Calculated properties

1. orthorhombic KThCuS3 (Cmcm): GGA-PBEsol (remark: without LO-TO splitting) highest zone-center phonon frequency 334 cm-1
2. MoSi2-type Au2Al: r2SCAN meta-GGA (remark: without LO-TO splitting) highest zone-center phonon frequency 193 cm-1
3. GaBPAs (R3m): MACE-MPA-0 (machine-learned potential) (remark: without LO-TO splitting) highest zone-center phonon frequency 456 cm-1
4. cubic MoRuSi (F-43m): r2SCAN meta-GGA (remark: without LO-TO splitting) highest zone-center phonon frequency 312 cm-1
5. ZrO2 (I41/amd), on the lattice of TiO2: rev-vdW-DF2 (remark: without LO-TO splitting) highest zone-center phonon frequency 880 cm-1; vs measured: unstrained ZrO2 (monoclinic, P21/c): highest zone-centre phonon 753 cm⁻¹ (powder, Raman spectroscopy)
6. orthorhombic BaPbZr2O6 (Amm2): MACE-MPA-0+D3(BJ) (machine-learned potential) (remark: without LO-TO splitting) highest zone-center phonon frequency 738 cm-1
7. Nb2S3Se (P3m1): GFN1-xTB (tight binding) (remark: without LO-TO splitting) highest zone-center phonon frequency 352 cm-1
8. cubic NiHg4 (Im-3m), under 4.5 GPa: r2SCAN meta-GGA (remark: without LO-TO splitting) highest zone-center phonon frequency 237 cm-1